First-principles data

When C15H11ClO (space group P-1) is calculated with r²SCAN+rVV10, the gap slope with pressure is -161 meV/GPa, the theoretical gap slope with log volume is 1.93 eV, the theoretical least direct gap slope with log volume is 1.92 eV and the hydrostatic bulk modulus is 12.0 GPa.

We ran DFT-r2SCAN on orthorhombic Nd2 Se5 Zr1 (space group Pnma) (remark: 4f levels left out) and found that its gap slope with pressure is -19.0 meV/GPa, its theoretical gap slope with log volume is 1.35 eV, its theoretical least direct gap slope with log volume is 1.35 eV and its hydrostatic bulk modulus is 70.8 GPa.

When monoclinic C$_{10}$H$_{8}$Br$_{2}$CdCl$_{2}$N$_{2}$ (space group P2$_{1}$/c) is calculated with r²SCAN+rVV10, the gap slope with pressure is -4.7 meV/GPa, the theoretical gap slope with log volume is 0.07 eV, the theoretical least direct gap slope with log volume is 1.58 eV and the hydrostatic bulk modulus is 15.3 GPa.

We ran r²SCAN+rVV10 on Rb3Zr2P5S18 (space group Cc) and found that its gap slope with pressure is 8.3 meV/GPa, its theoretical gap slope with log volume is -0.12 eV, its theoretical least direct gap slope with log volume is 0.09 eV and its hydrostatic bulk modulus is 15.0 GPa.

We ran r²SCAN+rVV10 on monoclinic C$_{4}$H$_{3}$NO$_{3}$ (space group P2$_{1}$/c) and found that its gap slope with pressure is -150 meV/GPa, its theoretical gap slope with log volume is 2.92 eV, its theoretical least direct gap slope with log volume is 2.19 eV and its hydrostatic bulk modulus is 19.5 GPa.

When orthorhombic Ge3 Sn1 Te4 (space group Pmn2$_{1}$) is calculated with r²SCAN+rVV10, the gap slope with pressure is -203 meV/GPa, the theoretical gap slope with log volume is 6.37 eV, the theoretical least direct gap slope with log volume is 6.44 eV and the hydrostatic bulk modulus is 31.4 GPa. In experiments on Ge3 Sn1 Te4 (alloy, R3m), the bulk modulus is 34 GPa (resonant ultrasound spectroscopy at room temperature).

When Ag2TiTeO6 (space group R3) is calculated with DFT-r2SCAN, the gap slope with pressure is -14.2 meV/GPa, the theoretical gap slope with log volume is 1.48 eV, the theoretical least direct gap slope with log volume is 1.57 eV and the hydrostatic bulk modulus is 104 GPa.

When cubic molybdenum dioxide (MoO$_{2}$) (space group Fm$\bar{3}$m) is calculated with r²SCAN+U, the gap slope with pressure is 14.2 meV/GPa, the theoretical gap slope with log volume is -4.11 eV, the theoretical least direct gap slope with log volume is -3.44 eV, the log moment slope with log volume is 0.38 and the hydrostatic bulk modulus is 289 GPa.

When Ba2Zr3O8 (space group C2/m) is calculated with DFT-r2SCAN, the gap slope with pressure is 0.5 meV/GPa, the theoretical gap slope with log volume is -0.06 eV, the theoretical least direct gap slope with log volume is -0.84 eV and the hydrostatic bulk modulus is 105 GPa.

When monoclinic P1 Se2 (space group C2/m) is calculated with r²SCAN+rVV10, the gap slope with pressure is -11.6 meV/GPa, the theoretical gap slope with log volume is 0.22 eV, the theoretical least direct gap slope with log volume is 4.21 eV and the hydrostatic bulk modulus is 18.7 GPa.

We ran DFT-r2SCAN on monoclinic Ag1 O6 Pt1 Te1 (space group C2/c) and found that its gap slope with pressure is 11.6 meV/GPa, its theoretical gap slope with log volume is -1.06 eV, its theoretical least direct gap slope with log volume is -2.01 eV, its log moment slope with log volume is -0.70 and its hydrostatic bulk modulus is 91.4 GPa.

When LiRhO2 (space group Fd-3m) is calculated with DFT-r2SCAN, the gap slope with pressure is 11.0 meV/GPa, the theoretical gap slope with log volume is -1.46 eV, the theoretical least direct gap slope with log volume is -1.45 eV and the hydrostatic bulk modulus is 133 GPa.

We ran DFT-r2SCAN on CaSiF6·2H2O (space group P21/c, no. 14) and found that its gap slope with pressure is 74.8 meV/GPa, its theoretical gap slope with log volume is -3.26 eV, its theoretical least direct gap slope with log volume is -3.13 eV and its hydrostatic bulk modulus is 43.6 GPa.

When monoclinic Co1 Cr1 O8 P2 (space group P2$_{1}$/m) is calculated with r²SCAN+U, the gap slope with pressure is -3.3 meV/GPa, the theoretical gap slope with log volume is 0.25 eV, the theoretical least direct gap slope with log volume is 0.37 eV, the log moment slope with log volume is 0.05 and the hydrostatic bulk modulus is 75.9 GPa.

We ran r²SCAN+U on ScGa2MoO6 (space group C2/c) and found that its gap slope with pressure is 13.2 meV/GPa, its theoretical gap slope with log volume is -2.23 eV, its theoretical least direct gap slope with log volume is -1.44 eV, its log moment slope with log volume is 0.10 and its hydrostatic bulk modulus is 169 GPa.

When orthorhombic iron borate (FeBO$_{3}$) (space group Pnma) is calculated with r²SCAN+U, the gap slope with pressure is 13.7 meV/GPa, the theoretical gap slope with log volume is -2.51 eV, the theoretical least direct gap slope with log volume is -2.51 eV, the log moment slope with log volume is 0.09 and the hydrostatic bulk modulus is 183 GPa. When FeBO3 (trigonal, R-3c) is measured, the bulk modulus is 223.5 GPa (298 K, adiabatic, Hill average from measured single-crystal stiffnesses, Brillouin scattering).

When triclinic B2 O16 Pt1 S4 (space group P$\bar{1}$) is calculated with r²SCAN+rVV10, the gap slope with pressure is 31.7 meV/GPa, the theoretical gap slope with log volume is -0.67 eV, the theoretical least direct gap slope with log volume is -0.72 eV and the hydrostatic bulk modulus is 21.2 GPa.

We ran DFT-r2SCAN on monoclinic Ca2 O6 Rh1 Ru1 (space group P2$_{1}$/c) and found that its gap slope with pressure is -4.2 meV/GPa, its theoretical gap slope with log volume is 0.78 eV, its theoretical least direct gap slope with log volume is -0.38 eV, its log moment slope with log volume is 0.10 and its hydrostatic bulk modulus is 186 GPa.

When tetragonal Bi2 Br1 Nd1 O4 (space group P4/mmm) is calculated with DFT-r2SCAN (remark: 4f levels left out), the gap slope with pressure is -42.3 meV/GPa, the theoretical gap slope with log volume is 2.67 eV, the theoretical least direct gap slope with log volume is 2.21 eV and the hydrostatic bulk modulus is 63.0 GPa.

When triclinic C$_{19}$H$_{16}$N$_{2}$O$_{4}$ (space group P1) is calculated with r²SCAN+rVV10, the gap slope with pressure is -110 meV/GPa, the theoretical gap slope with log volume is 1.45 eV, the theoretical least direct gap slope with log volume is 0.21 eV and the hydrostatic bulk modulus is 13.3 GPa.

When BaMoF6 (space group P-1) is calculated with r²SCAN+U, the gap slope with pressure is -31.6 meV/GPa, the theoretical gap slope with log volume is 1.35 eV, the theoretical least direct gap slope with log volume is 0.89 eV, the log moment slope with log volume is 0.01 and the hydrostatic bulk modulus is 42.7 GPa.

When rhombohedral O9 Te4 (space group R$\bar{3}$) is calculated with r²SCAN+rVV10, the gap slope with pressure is -17.8 meV/GPa, the theoretical gap slope with log volume is 0.79 eV, the theoretical least direct gap slope with log volume is 0.71 eV and the hydrostatic bulk modulus is 44.2 GPa.

When tetragonal As5 Ca8 I1 (space group I$\bar{4}$) is calculated with r²SCAN+rVV10, the gap slope with pressure is -25.2 meV/GPa, the theoretical gap slope with log volume is 1.15 eV, the theoretical least direct gap slope with log volume is 1.61 eV and the hydrostatic bulk modulus is 45.5 GPa.

We ran DFT-r2SCAN on CsSb(SO4)2 (space group P212121) and found that its gap slope with pressure is -53.3 meV/GPa, its theoretical gap slope with log volume is 1.05 eV, its theoretical least direct gap slope with log volume is 0.98 eV and its hydrostatic bulk modulus is 19.7 GPa.